{"compound": "Zr5Sb3Se", "space_group": "P63/mcm", "method": "rev-vdW-DF2", "N(E) within ~0.4 eV of EF [states/eV per atom]": 0.590}
{"compound": "La2Mn2O3Se2", "space_group": "I4/mmm", "method": "r²SCAN", "remark": "not the ground state", "maximum local spin moment [μB]": 4.211, "observed": "ordered moment = 4.147 μB (for Mn, 6 K, neutron powder diffraction)"}
{"compound": "PtNi2B", "space_group": "Cmcm, orthorhombic", "system": "(010) face, 8.3 Å thick film", "method": "r2SCAN+rVV10", "γ_surf [J/m^2]": 2.36}
{"compound": "Fe2Pt4Ni3", "space_group": "C2/m, monoclinic", "system": "(110) face, 10.2 Å thick film", "method": "r²SCAN", "WF [eV]": 4.66}